Ga3 La1 Ru2 (space group P6/mmm), Zn-on-Ga substitution (Zn_Ga), 1 in 18 by HSE06 → substitution energy E_sub 0.6 eV
F7 In2 K1 (space group Cmmm) by LDA → theoretical band-gap energy 3.7 eV
L12 PdCu3 (space group Pm-3m), Au-on-Pd substitution (Au_Pd), 1 in 8 by r²SCAN+SOC → substitution energy E_sub 0.1 eV
Ge6 Hf1 Mn6 (space group P6/mmm) by r2SCAN → electronic DOS in a window of about ±0.4 eV centered on the Fermi energy 0.357 states/eV per atom, spin polarisation near the Fermi level 0.09 %, maximum local spin moment 2.463 Bohr magnetons
Ge1 N8 Si3 Sn2 (space group R3m), Bi-on-Sn substitution (Bi_Sn) (4-fold site), 1 in 4 by LDA (remark: doubtful) → net spin magnetization integrated over the cell 0.357 Bohr magnetons, maximum local spin moment 0.087 Bohr magnetons
Si4CGe3 (space group I-42m) by HSE06 → theoretical band-gap energy 0.8 eV
Au3 Cu2 (space group Fmmm) by SevenNet-0 (machine-learned potential) → Voigt–Reuss–Hill shear modulus 20.25 GPa, VRH-averaged elastic modulus E 57.97 GPa, VRH Poisson's ratio 0.431, aggregate compressional wave velocity V_P 3.315 km/s, polycrystalline transverse sound velocity 1.153 km/s, θ_D from elastic constants 156.0 K
Co8 Ni4 Pd1 Pt3 (space group P3m1) by EAM (force field) → Voigt–Reuss–Hill shear modulus 57.40 GPa, VRH-averaged elastic modulus E 155.9 GPa, single-crystal elastic constant C11 267.2 GPa, single-crystal elastic constant C12 164.1 GPa, single-crystal elastic constant C13 124.7 GPa, single-crystal elastic constant C33 291.1 GPa
delafossite ScCuO2(11-20) surface (space group R-3m), 9.6 Å film by HISS → theoretical minimum vertical band gap 4.205 eV; vs observed: bulk ScCuO2 (3-layer polytype, R-3m): optical gap = 3.88 eV (powder, UV-vis absorption spectra)
FeCo14Ge (space group P4/mmm), neutral Co vacancy (site 2 of 5), 32-atom cell, from the pure elements by PBEsol → formation energy E_f 2.0 eV
Mo2 Nb1 Pt2 Si6 (space group Cm) by optB88-vdW (remark: doubtful: it includes the strain energy of another functional's geometry) → heat of formation -0.2 eV per atom
O2 Y1(010) surface (space group C2/m), 3.7 Å film by HISS (remark: doubtful: it includes the strain energy of another functional's geometry) → E_surf 1.3 J m-2
Pd2 Se3 (space group R-3c), neutral Pd vacancy (V_Pd), 30-atom cell, Se-rich by LDA (remark: doubtful: it includes the strain energy of another functional's geometry) → formation energy E_f 0.7 eV
Ag1 As1 Li2 S4 (space group I-42m) by r²SCAN+rVV10 → average volume per atom 20 Å³/atom
Al3 La2 Pd4 Zn1 (space group C222), neutral Zn on the Al site (Zn_Al) (4-fold site), 30-atom cell, from the pure elements by HSE06 (remark: doubtful: it includes the strain energy of another functional's geometry) → formation energy E_f 0.5 eV
C4 Hf3 V1 (space group Pm-3m), neutral Hf vacancy (Vac_Hf), 32-atom cell, from the pure elements by PBEsol → formation energy E_f 7.9 eV
Cu2 Ni1 Pt1 Sc2 Sn2 (space group P-4m2) by r2SCAN (remark: doubtful) → reflectance at 589 nm 56.09 %, real refractive index (589 nm) 2.824
At3 K1 Rb2 (space group P-3m1), neutral At vacancy (V_At) (next to 3 K and 3 Rb), 24-atom cell by r2SCAN (remark: doubtful: the moment doesn't fit the electron count, so bands are partly filled on this k-mesh) → net spin magnetization integrated over the cell 0.889 Bohr magnetons, maximum local spin moment 0.024 Bohr magnetons
tetragonal perovskite SrRuO3 (space group I4/mcm), In-on-Sr substitution (In_Sr), 1 in 8 by HSE06 → net spin magnetization integrated over the cell 15 Bohr magnetons, maximum local spin moment 1.207 Bohr magnetons
Ta2NbMo13 (space group P4/mmm) by HISS → average volume per atom 16 Å³/atom
In4 Mg4 Sn1(001) surface (space group I4/mmm), 6.6 Å film by PBEsol+D3(BJ) (remark: doubtful: it includes the strain energy of another functional's geometry) → E_surf 1.0 J m-2
Al3 In1 N8 Sc4 (space group R3m) by MACE-MPA-0 (machine-learned potential) → Voigt–Reuss–Hill shear modulus 139.0 GPa, VRH-averaged elastic modulus E 343.0 GPa, single-crystal elastic constant C11 417.1 GPa, single-crystal elastic constant C12 135.7 GPa, single-crystal elastic constant C13 89.79 GPa, single-crystal elastic constant C33 470.6 GPa
Ge4 Si1(001) surface (space group I41/amd), 14.0 Å film, hydrogen-capped by HISS → ionization energy 5.1 eV
Al1 In3 N4 O4 Zn4 (space group P1) by PBEsol → average electron effective mass 0.10 mₑ